Computed values

Within r2SCAN meta-GGA, Ag1 Ti2 V1 (P4₂/mmc, #131) is found to have a mass density of 6.702 g cm⁻³, a mean nearest-neighbour distance of 2.556 Å, a cell length a of 5.022 Å, a cell length c of 5.002 Å and an Ag-site bond length averaged over the 12 nearest neighbours of 2.804 Å. Within r2SCAN meta-GGA, In2SnBi2 (C2/m) is found to have a cell length a of 9.137 Å, a unit-cell parameter b of 5.936 Å, a cell length c of 11.55 Å, a mass density of 8.572 g cm⁻³, a mean nearest-neighbour distance of 3.175 Å and a cell angle beta (conventional cell) of 108.6 degrees. Within HSE06 hybrid DFT, Pb1 Pt1 S3 Te1 (P3m1, #156) (remark: doubtful: it includes the strain energy of another functional's geometry) is found to have a ΔE_f of -0.14 eV/atom. Within HISS, Ti3Pd5 (P4/mmm) is found to have a N(E) within ~0.2 eV of E_F of 0.382 states/eV per atom. Bi2 Sr1 Zn2 (P3̄m1, #164) was studied in BEEF-vdW, where its ΔE_f equals -0.32 eV/atom. Within GFN1-xTB (tight binding), ordered In₀.₂₅Ga₀.₇₅P₀.₇₅As₀.₂₅ (R3m, #160) (-1.5% (0001) biaxial strain) is found to have a lowest optical phonon frequency at Γ (imaginary shown as negative) of 32.56 cm⁻¹. Within DFT (PBEsol), Pt1 Zn1 Zr4 (Cmmm, #65) is found to have a lowest optical phonon frequency at Γ (imaginary shown as negative) of 30.73 cm⁻¹. Within PBEsol+DMFT, molybdenum dinitride (P6₃/mmc, #194) is found to have a maximum long-time d-shell magnetic moment in the paramagnetic phase of 0.000 μB and a largest instantaneous d-electron local moment of 1.666 μB. Within DFT (PBEsol), Br2 Fr1 K1 (R3̄m, #166) is found to have a ΔE_f of -1.82 eV/atom. Within DFT-LDA, As1 B1 Ga1 Sb1 (Cc, #9) is found to have a lowest optical phonon frequency at Γ (imaginary shown as negative) of 86.81 cm⁻¹. Al2 Ga1 H3 K3 Sb3 (Cm, #8) was studied in r²SCAN+D4 (remark: doubtful: it includes the strain energy of another functional's geometry), where its energy relative to the composition-weighted average of KAlSbH and KGaSbH in their R3m forms equals 1.700 meV atom⁻¹. Al1 Bi1 F6 (R3̄, #148) was studied in r²SCAN+D4, where its electron effective mass equals 0.96 m_e. Mo2 Ta3 (I4/mmm, #139) was studied in HSE06 hybrid DFT, where its calculated energy band gap equals 0.00 eV. Within SevenNet-l3i5 (machine-learned potential), Ge1 Ir1 Ti1 (P6̄m2, #187) is found to have an elastic constant C11 of 129.6 GPa, an elastic constant C12 of 259.5 GPa, an elastic constant C13 of 82.02 GPa, an elastic constant C33 of 177.3 GPa and an elastic constant C44 of 11.69 GPa. Within DFT (PBEsol), Ba1 N2 Ti1 (P4/nmm, #129) (remark: without LO-TO splitting) is found to have a highest-frequency Γ mode without LO–TO splitting of 786 cm⁻¹. Within HSE06 hybrid DFT, Be2 Bi1 Li2 P1 (P4mm, #99) is found to have a calculated energy band gap of 0.89 eV. Al2 C1 Te1 (I4̄2d, #122) was studied in DFT-LDA, where its electron effective mass equals 0.29 m_e. Within WC, Cu2ZnGeTe4 (I-42m) (remark: without LO-TO splitting) is found to have a highest-frequency Γ mode without LO–TO splitting of 229 cm⁻¹. Within PET-MAD-S 1.6 (machine-learned potential), ordered Mg₀.₈Cd₀.₂Te (R3m, #160) (remark: without LO-TO splitting) is found to have a highest-frequency Γ mode without LO–TO splitting of 290 cm⁻¹. As measured, LaCuO2 (R-3m) has a volume of 18.10 Å³/atom (diffraction). Within PBEsol0, LaCuO2 (Pmma) is found to have a mean atomic volume of 15.7 Å³ per atom. MgCd2BeS4 (Pm) was studied in PET-MAD-S 1.6 (machine-learned potential), where its ΔE_f equals -1.08 eV/atom. Mo1 Ru1 V1 W1 (F4̄3m, #216) was studied in OFR2, where its mean atomic volume equals 14.5 Å³ per atom. Within DFT (PBEsol), Cd3HgZn3S7 (R3m) is found to have a θ_D from elastic constants of 246.5 K. Zn5S2SeTe2 (R3m) was studied in RS-DDH+SOC, where its calculated direct gap E_g,dir equals 1.026 eV. Within PBEsol+SOC, Au3 Ru1 (Pm3̄m, #221) (remark: doubtful) is found to have a N(E) within ~0.2 eV of E_F of 1.336 states/eV per atom. Within DFT (PBEsol), Al4 Ni3 Sc1 (Im3̄m, #229) is found to have a N(E) within ~0.4 eV of E_F of 0.816 states/eV per atom and a highest Γ-point phonon frequency of the simulation cell of 471.1 cm⁻¹. Within r2SCAN meta-GGA, Al2 Nb1 Rh3 (P4/mmm, #123) is found to have a ΔE_f of -0.96 eV/atom. Within HSE12s+SOC, Ti2Zn2C (R-3m) is found to have a N(E) within ~0.2 eV of E_F of 0.337 states/eV per atom. Within HSE06 hybrid DFT, aluminum niobate (Cmmm, #65) is found to have a calculated energy band gap of 2.92 eV. ordered In₀.₁₂₅Ga₀.₃₇₅Al₀.₅As (R3m, #160) was studied in DFT (PBEsol), where its ΔE_f equals -0.35 eV/atom. Measurements on Ba2 Cd1 O6 W1 (Fm-3m) find a highest zone-centre phonon of 845 cm⁻¹ (powder, Raman). Ba2 Cd1 O6 W1 (I4/m, #87) was studied in DFT (PBEsol) (remark: without LO-TO splitting), where its highest-frequency Γ mode without LO–TO splitting equals 814 cm⁻¹. TaIrSi (F-43m) was studied in HSE06 hybrid DFT, where its elastic constant C44 equals 123.8 GPa, its ν (Hill average) equals 0.313, its longitudinal wave velocity of the polycrystalline aggregate equals 5.358 km/s, its polycrystalline shear wave velocity equals 2.795 km/s and its θ_D from elastic constants equals 361.2 K.